Task: estimate the PBEsol result for Ti2NbCN2 (space group P-3m1).
Answer: formation energy -1.4 eV atom⁻¹

Q: What does LDA give for Si3C (space group P3m1)?
A: The density of states N(E) averaged over approximately EF ± 0.2 eV is 0.249 states/eV per atom and the mean magnitude of the group velocity on the Fermi surface is 5.607 10⁵ m/s.

Q: What does PBE+D3(BJ) give for tetragonal Ti2Pd3AlCl2 (space group I-4m2, No. 119)?
A: The formation energy is -0.7 eV atom⁻¹.

Experimentally, Si0.5Ge0.5 (diamond-type random alloy, Fd-3m) has a highest zone-centre phonon of 490 cm⁻¹ (film, 300 K, Raman scattering).
Q: What does PET-MAD-S 1.6 (machine-learned potential) give for orthorhombic ordered Si0.5Ge0.5 (space group Amm2, No. 38) (+1.2% equibiaxial strain in (100)) (remark: without LO-TO splitting)?
A: The top zone-centre optical mode is 452 cm-1.